Calculated properties

DFT-LDA run on GeS [P63/mmc] finished: V/N = 18.8 Å3/atom; vs experiment: GeS (Pnma): volume 20.54 Å³/atom (diffraction)
DFT-LDA run on Ga3AlP2As2 [No. 6], -0.8% biaxial strain in the (001) plane finished: V/N = 20.7 Å3/atom
GGA-PBEsol run on Zn2GeSiN4 [No. 4], +1.5% biaxial strain in the (001) plane finished: V/N = 11.0 Å3/atom
DFT-LDA run on Pb3C2Ge [P3m1] finished: V/N = 20.9 Å3/atom
PET-OMat-S (machine-learned potential) run on Cu4PtNi2Al [R-3m] finished: V/N = 12.3 Å3/atom
SCAN run on B2 ruthenium aluminide [No. 221], at 2 GPa finished: V/N = 12.9 Å3/atom; vs experiment: RuAl (Pm-3m) at ambient pressure: volume 13.39 Å³/atom (diffraction)
PBE+U run on Gd3Ag2ZnGa8 [No. 71] finished: V/N = 19.4 Å3/atom
GGA-PBEsol run on ordered Ta1.5Nb1.5Pb [No. 155] finished: V/N = 18.7 Å3/atom
MACE-MPA-0 (machine-learned potential) run on Pt2NiCuAl12 [No. 156], at 20 GPa finished: V/N = 13.7 Å3/atom
GGA-PBEsol run on galena (PbS) [Fm-3m], started as R3m finished: V/N = 25.7 Å3/atom; vs experiment: volume 26.06 Å³/atom (250 K, diffraction)
GGA-PBE run on Li2AsPS6 [No. 8] finished: V/N = 22.5 Å3/atom
GGA-PBEsol run on HfWO5 [No. 6] finished: V/N = 13.6 Å3/atom
PW91 run on wurtzite ZnO [P63mc] finished: V/N = 12.2 Å3/atom; vs experiment: volume 11.90 Å³/atom (293 K, diffraction)
SCAN run on RuNi2Ge [Fm-3m] finished: V/N = 12.0 Å3/atom
PET-OMAD-S (machine-learned potential) run on ordered Ge0.25Si0.75 [No. 115] finished: V/N = 20.6 Å3/atom
rev-vdW-DF2 run on PbSiC2 [No. 187] finished: V/N = 18.3 Å3/atom
GGA-PBEsol run on ordered Sn0.5Ge0.5 [No. 119], +2% uniaxial strain along [110] finished: V/N = 22.8 Å3/atom
GGA-PBEsol run on GeScSbSe4 [No. 119], +2.4% uniaxial strain along [001] finished: V/N = 24.6 Å3/atom
EAM (force field) run on NiAgCu2 [R-3m] finished: V/N = 13.4 Å3/atom
AM05+U run on CdZn2Te3 [No. 156] finished: V/N = 29.9 Å3/atom
PBE+D3(BJ) run on ordered K3P0.5As0.5 [No. 187] finished: V/N = 35.0 Å3/atom
GGA-PBE run on titania (TiO2) [No. 227], at 3 GPa finished: V/N = 24.0 Å3/atom; vs experiment: TiO2 (P42/mnm) at ambient pressure: volume 10.41 Å³/atom (diffraction)
PET-OMAD-S (machine-learned potential) run on ScInYN3 [No. 164] finished: V/N = 12.6 Å3/atom
DFT-LDA run on InGaSe2Te [R3m], at 1 GPa finished: V/N = 23.5 Å3/atom
PET-OMAD-S (machine-learned potential) run on GeWO5 [No. 38] finished: V/N = 12.4 Å3/atom
PET-OMat-S (machine-learned potential) run on TaZrC2 [No. 166] finished: V/N = 12.0 Å3/atom
GGA-PBEsol run on BaSrTi2O6 [I4mm] finished: V/N = 12.3 Å3/atom
MACE-MPA-0 (machine-learned potential) run on Pd3Ru2PtSi3 [No. 38], +2% biaxial strain in the (001) plane finished: V/N = 14.4 Å3/atom
PET-OMat-S (machine-learned potential) run on PtPdGeSi [No. 6], +0.8% uniaxial strain along [100] finished: V/N = 16.0 Å3/atom
r²SCAN run on In3Al4P3As4 [R3m], +1.6% uniaxial strain along [0001] finished: V/N = 24.3 Å3/atom
GGA-PBE run on ZrSiC2 [P3m1], P3m1 order with 38% unlike pairs finished: V/N = 13.5 Å3/atom
PBE+D3 run on trigonal selenium, at 2 GPa finished: V/N = 24.3 Å3/atom; vs experiment: Se (P3121) at ambient pressure: volume 27.26 Å³/atom (diffraction)